Calculated properties

At the GGA-PBEsol level, a neutral Ni vacancy defect (v(Ni)) in NiSiP2 (space group #115) (32-atom simulation cell) shows a density of states within about 0.4 eV of the Fermi level of 0.414 states/eV per atom.

According to LAK, the neutral C self-interstitial (C(i)) in TaNb2SiC4 (space group #156) (32-atom simulation cell) has a density of states within about 0.4 eV of the Fermi level of 0.326 states/eV per atom.

At the GGA-PBEsol level, a neutral Sn antisite on the Se site (Sn(Se)) in a sheet of Pd5SnSe2 (32-atom simulation cell) (remark: doubtful) shows a work function of 4.84 eV.

According to GGA-PBEsol, TiTa5Al2C4 (space group #164) has a density of states within about 0.4 eV of the Fermi level of 0.245 states/eV per atom.

At the GGA-PBEsol level, the (100) face of Nb5V (space group #12) (14.5 Å thick layer) shows a work function of 3.82 eV.

According to HSEsol, a neutral Mo vacancy defect (v(Mo)) in Mo3Ru (space group #223) (32-atom simulation cell) has a density of states within about 0.4 eV of the Fermi level of 0.806 states/eV per atom.

According to HSE12s+SOC, the (11-20) face of Ba2AuN (space group #166) (6.0 Å thick layer) has an ionization potential of 3.16 eV.

At the r²SCAN level, Ti3Nb2Ru5 (space group P4/mmm) shows a volume of 14.9 Å³ per atom.

At the r²SCAN level, Au replacing Pt (Au(Pt)) (next to 1 Al, 7 Pt and 4 Zn) in Pt5Zn2Al (space group #55) (site fraction 1/20) shows a substitution energy of 0.41 eV.

At the PBEsol+DMFT level, Pb substituting for Sn in Ru4Zn2SnGe (space group P4/mmm) (1 in 4) shows a largest lasting moment of a d shell in the paramagnet of 0.193 μB and a largest instantaneous moment of a d shell of 1.437 μB.

At the GGA-PBEsol level, In replacing Zn (In(Zn)) in ZrTiZn4 (space group #216) (site fraction 1/16) shows a substitution energy of 0.48 eV.

At the GGA-PBEsol level, the (11-20) surface of NaBC (space group P63/mmc) (8.4 Å film) shows a surface energy of 1.50 J/m².

At the Hartree-Fock level, a neutral Sn antisite on the Br site (Sn(Br)) (next to 2 Sn) in KSnBr3 (space group #63) (30-atom simulation cell) shows a net spin moment of the cell of 1 μB and a largest spin moment on one atom of 0.176 μB.

According to HISS, the (11-20) surface of Ba2PtCu (space group R3m) (8.9 Å film) has a density of states within about 0.2 eV of the Fermi level of 0.714 states/eV per atom.

According to sX-LDA, GaSb has a theoretical widest gap near the Fermi level of 0.434 eV and a theoretical gap between filled and empty levels of 0.434 eV. Experiment gives GaSb (F-43m) a band gap of 0.72 eV (zinc blende, 300 K, optical absorption).

At the MACE-MPA-0 (machine-learned potential) level, Sb replacing As (Sb(As)) (site 1 of 2) in Hf2As (space group #157) (site fraction 1/9) shows a substitution energy of 1.76 eV.

According to HSE, Cs2SrCdCl6 (space group #225) has a theoretical widest gap near the Fermi level of 5.662 eV and a theoretical gap between filled and empty levels of 5.662 eV.

At the GGA-PBEsol level, the (100) face of SrIrNiSb2 (space group #129) (13.6 Å thick layer) shows a surface energy of 0.84 J/m².

At the r²SCAN level, Cl replacing I (Cl(I)) (site 1 of 2) in Na2GaI3 (space group #12) (site fraction 1/15) shows a theoretical widest gap near the Fermi level of 2.928 eV and a theoretical gap between filled and empty levels of 2.928 eV.

According to HSE, the (11-20) face of Sc2SnN (space group #194) (4.9 Å thick layer) has a work function of 2.88 eV.

At the HSE level, the (101) surface of RuAl8 (space group I4/mmm) (14.2 Å film) shows a work function of 4.24 eV.

At the MS2 level, GeSi7C7Sn (space group #8) shows a density of states within about 0.4 eV of the Fermi level of 0.074 states/eV per atom.

At the GGA-PBEsol level, Cu2HgGeS3Se (space group #8) (remark: without LO-TO splitting) shows a top optical phonon of 357 cm⁻¹.

At the HSE level, the (100) face of Ga2AsSb (space group #31) (4.2 Å thick layer) shows a theoretical smallest direct gap of 2.088 eV. Measurements on bulk GaAs0.5Sb0.5 (alloy, F-43m) find a band gap of 0.81 eV.

At the GGA-PBEsol level, Zn substituting for Pd (site 4 of 4) in Sc3Pd7 (space group P-1) (1 in 21) shows a density of states within about 0.4 eV of the Fermi level of 0.311 states/eV per atom.

According to r²SCAN+D3(BJ), Sc2ZrN3 (space group Immm) has an energy of formation of -2.24 eV per atom.

According to LDA, the (111) face of vacancy-ordered double perovskite Cs2TeBr6 (space group #225) (12.6 Å thick layer) has a theoretical band gap of 2.27 eV. In the lab, bulk Cs2TeBr6 (Fm-3m) shows an optical gap of 2.2 eV (optical).

At the LDA level, the (10-11) face of Ni2CuAl4 (space group #166) (10.4 Å thick layer) shows a work function of 4.42 eV.

According to rVV10, Al replacing Se (Al(Se)) (site 2 of 3) in HfSe3 (space group #11) (site fraction 1/24) (remark: doubtful) has a substitution energy of -0.17 eV.

According to GGA-PBEsol, Si replacing P (Si(P)) in HfP2S6 (space group #43) (site fraction 1/8) has a substitution energy of 0.25 eV.

According to r²SCAN, a neutral O vacancy defect (v(O)) (5-fold site) in Sr6NbO8 (space group #225) (30-atom cell, chemical potentials of the pure elements) has a defect formation energy of 6.53 eV.

According to PBEsol+DMFT, Mn replacing Ti (Mn(Ti)) in LiNbO3-type MgTiO3 (dopant: Mn, 12.5%) has a largest lasting moment of a d shell in the paramagnet of 2.960 μB and a largest instantaneous moment of a d shell of 3.160 μB.